1. NaSrZnBi (F-43m): DFT-LDA (remark: doubtful: the gap is so narrow that the bands may be inverted) electron effective mass m* 0.18 m_0
2. Bi3S3O2 (I4/mmm): rVV10 (remark: without LO-TO splitting) highest Γ-point phonon frequency 489 cm-1
3. TaWMo2N4 (Pmm2, #25): PET-MAD-S 1.6 (machine-learned potential) bulk elastic modulus 276 GPa
4. BN (Fmm2, #42), +4.5% shear strain between [001] and [100]: r2SCAN+rVV10 (remark: without LO-TO splitting) highest Γ-point phonon frequency 1401 cm-1 [measured: unstrained BN (hexagonal layered (h-BN), P63/mmc): highest zone-centre phonon 1365 cm⁻¹ (powder, Raman spectroscopy)]